According to GGA-PBEsol, CdZnSSe (space group R3m, no. 160) has a density ρ of 5.115 g/cm³, a mean nearest-neighbour distance of 2.439 Å, a lattice parameter a of 4.016 Å, a cell length c of 20.14 Å and an average Cd-site bond length (4 nearest neighbors) of 2.560 Å.
According to vdW-DF-cx, Zn4Te3Se (space group P-43m, no. 215) has a compression modulus of 56 GPa.
According to GGA-PBEsol, Mg2SSe (space group P-4m2, no. 115) has a lowest Γ-point phonon frequency excluding acoustic modes (imaginary reported as negative) of 96.65 cm⁻¹, a direction-averaged lattice contribution to the thermal conductivity at room temperature of 15.59 W/(m·K), an in-plane (⊥ c) lattice thermal conductivity at room temperature of 16.80 W/(m·K), a c-axis κ_lat at room temperature of 13.17 W/(m·K) and a κl,avg (300 K, no isotope scattering) of 16.52 W/(m·K).
At the PET-OMat-S (machine-learned potential) level, Cu3Au-type Pt3In shows an average volume per atom of 16.6 Å³/atom. When Pt3In (Pm-3m) is measured, the volume is 15.86 Å³/atom (diffraction).